U2Ni2Sn (P4/mbm): calculated and measured properties

Lattice constant c. Experiment gives 3.643 Å (Mo2FeB2 type, powder, X-ray diffraction) and 3.691 Å (X-ray diffraction). Calculations give 4.031 Å with DFT-PBEsol.

Lattice constant a. In the lab it is 7.267 Å (295 K, X-ray powder diffraction) and 7.263 Å (X-ray diffraction). Calculations give 6.665 Å with DFT-PBEsol.

Band gap. Measurements give 0 eV (a metal, no gap). Calculations give 0.00 eV with BEEF-vdW, 0.00 eV with HISS, 0.00 eV with DFT-PBEsol, 0.00 eV with DFT-r2SCAN, 0.00 eV with r2SCAN+SOC, 0.00 eV with DFT (LDA) and 0.00 eV with PBEsol+SOC.